Computed values

hexagonal gold indium oxide AuInO2 (space group P6_3/mmc) (uniaxial [11-20] strain of -2.4%) was studied in DFT (PBEsol) (remark: doubtful), where its D(E) averaged from about 0.2 eV below to about 0.2 eV above E_F equals 0.070 states/eV per atom.
Within DFT (r2SCAN), cubic ordered AlAs0.25Sb0.75 (space group P-43m) is found to have a volume of 28 Å^3/atom.
Within PET-OMat-S (machine-learned potential), delta′-niobium(III) nitride (space group P6_3/mmc) (ε_biax = +2% in the (0001) plane) is found to have a strain energy of 17.10 meV atom⁻¹ and a mean in-plane normal stress in the tension-positive convention of 12.12 GPa.
Within DFT (PBE), trigonal CaGaGeH (space group P3m1) (+2% biaxial strain parallel to (0001), zero out-of-plane strain) is found to have a hole effective mass (harmonic mean over directions) of 0.117 m_e, a strain energy of 6.964 meV atom⁻¹ and a mean in-plane normal stress in the tension-positive convention of 3.068 GPa.
Within MACE-MPA-0 (machine-learned potential), monoclinic ordered W0.5Mo0.5O3 (space group P2_1/m) (uniaxial [001] strain of +3%) is found to have a volume of 15 Å^3/atom.
Within hybrid DFT (HSE06), a sheet of MoTe2 is found to have a calculated minimum direct band gap of 1.532 eV.
monoclinic Ge5Si2C3 (space group Cm) was studied in DFT (LDA), where its D(E) averaged from about 0.2 eV below to about 0.2 eV above E_F equals 0.256 states/eV per atom.
monoclinic ordered GeS0.2Te0.8 (space group Cm) (ε_biax = +2.4% in the (001) plane) was studied in DFT (PBEsol) (remark: doubtful: the gap is so narrow that the bands may be inverted), where its electron effective mass m* equals 0.20 m_e.
Within DFT (LDA), monoclinic scandium indium aluminum nitride ScInAlN3 (space group C2/m) (ε_biax = -1.2% in the (100) plane) is found to have a strain energy of 3.883 meV atom⁻¹ and a mean in-plane normal stress in the tension-positive convention of -4.855 GPa.
Within DFT (PBE), orthorhombic HfV intermetallic (space group Cmmm) (with the lattice vectors of TaV) (remark: doubtful) is found to have a net magnetization of 0.2 Bohr magnetons per atom.
LaNdH6 (space group R-3m) (+1.5% biaxial strain in the (0001) plane) was studied in DFT (LDA), where its lattice constant a equals 3.846 angstrom, its unit-cell edge length c equals 18.49 angstrom, its ρ equals 6.080 g/cc, its nearest-neighbor distance averaged over all atoms equals 2.272 angstrom, its minimum distance from La to its nearest neighbors equals 2.361 angstrom and its distance from lanthanum to the furthest atom in its first coordination sphere equals 2.368 angstrom.
CSi2O6 (space group C222) was studied in DFT (PBEsol), where its electron effective mass m* equals 0.61 m_e.
tetragonal ordered Ga0.25Al0.75S (space group I-42m) was studied in hybrid DFT (HSE06), where its calculated E_gap equals 0.0 eV.
rhombohedral Ni3Cu3Al2 intermetallic (space group R-3m) was studied in PET-OMat-S (machine-learned potential) (remark: without LO-TO splitting), where its highest Γ-point phonon frequency equals 314 cm^-1.
tetragonal Li2SiWO6 (space group P4/m) was studied in DFT (PBEsol), where its G_VRH equals 137.5 GPa, its Young's modulus (Voigt–Reuss–Hill average) equals 331.6 GPa, its elastic constant C11 equals 332.3 GPa, its elastic constant C12 equals 109.6 GPa and its elastic constant C13 equals 83.64 GPa.
Within DFT (LDA), orthorhombic CsPbI2Br (space group Pmmm) (relaxed from P21/m) is found to have a formation enthalpy of -1.3 eV atom⁻¹.
Within DFT (r2SCAN), monoclinic cobalt zinc oxide CoZnO2 (space group Cm) (remark: doubtful: it includes the strain energy of another functional's geometry) is found to have a formation enthalpy of -1.4 eV atom⁻¹.
Within mBJ, tetragonal strontium aluminum niobate (space group P4/mmm) (+1.5% [100] uniaxial strain, lateral dimensions fixed) (remark: doubtful) is found to have an electron effective mass m* of 0.52 m_e.
orthorhombic indium gallium nitride InGa2N3 (space group C222_1) was studied in DFT (PBEsol), where its ρ equals 6.499 g/cc, its nearest-neighbor distance averaged over all atoms equals 1.985 angstrom, its lattice constant a equals 4.678 angstrom, its lattice constant b equals 13.89 angstrom, its unit-cell edge length c equals 4.660 angstrom and its average nearest-neighbor distance at the 4-coordinate N site equals 2.020 angstrom.
SiO2 (space group P6222) (+1% uniaxial strain along [0001]) was studied in DFT (PBE), where its volume equals 14 Å^3/atom. Experiment gives unstrained SiO2 (P6222) a volume of 13.23 Å³/atom (diffraction).
Within vdW-DF2, cubic cesium thallium fluoride CsTlF3 (space group Fm-3m) is found to have a hole effective mass (harmonic mean over directions) of 1.123 m_e.
Within PBE+D3(BJ), monoclinic palladium nickel telluride PdNiTe4 (space group P2/m) (ε_biax = -3% in the (001) plane) is found to have a volume of 22 Å^3/atom.
Mo3SnS4Se4 (space group Pmm2) (-1.5% biaxial strain in the (010) plane) was studied in GFN1-xTB (tight binding) (remark: doubtful: it relaxed to a cell whose proportions differ from the given one's by over 8%), where its volume equals 19 Å^3/atom.
Within PBE+rVV10L, trigonal AuScAsCl (space group P3m1) (remark: doubtful: it includes the strain energy of another functional's geometry) is found to have a formation enthalpy of -0.7 eV atom⁻¹.
Within DFT (LDA), tetragonal sodium magnesium antimonide NaMgSb (space group P4/nmm) is found to have a volume of 26 Å^3/atom. As measured, NaMgSb (P4/nmm) has a volume of 27.57 Å³/atom (diffraction).
rhombohedral gallium lutetium oxide Ga3LuO6 (space group R3) was studied in DFT (PBE), where its volume equals 11 Å^3/atom.
Within HSE06+D3(BJ), trigonal ordered In0.5Ga0.5P0.5As0.5 (space group P3m1) (pressure: 1 GPa) is found to have a calculated E_gap of 0.7 eV.
Within DFT (PBEsol), tetragonal cesium gold fluoride Cs2AuF4 (space group I4/mmm) (ε_biax = +2.4% in the (001) plane) is found to have a (001) out-of-plane strain of -1.478 %.
Within DFT (LDA), cubic ordered Ga0.25Al0.75N (space group P-43m) ([001]–[110] shear strain: +5.4%) is found to have a calculated E_gap of 3.1 eV. In the lab, Ga0.25Al0.75N (alloy, P63mc) shows a band gap of 5.2 eV (film, doped, 295 K, photoluminescence).
wurtzite zinc monoxide (space group P6_3mc) was studied in DFT (PBEsol) (remark: without LO-TO splitting), where its highest Γ-point phonon frequency equals 531 cm^-1. As measured, it has a highest zone-centre phonon of 551.7 cm⁻¹ (single crystal, 10 K, inelastic neutron scattering).
Within PBE+D3(BJ), hexagonal AlVO2Se2 (space group P-6m2) (pressure: 6 GPa) is found to have a net magnetization of 0.1 Bohr magnetons per atom.
monoclinic gallium aluminum nitride GaAl2N3 (space group Cm) (Cm ordering, 50% unlike pairs) was studied in DFT (PBE), where its volume equals 11 Å^3/atom.